Benchmark for C20H8Br2O2 (P21/c)

### Volume
| source | value | notes |
|---|---|---|
| expt. | 11.60 Å³/atom | 300 K, diffraction |
| r²SCAN+rVV10 | 11.02 Å³/atom | calculated |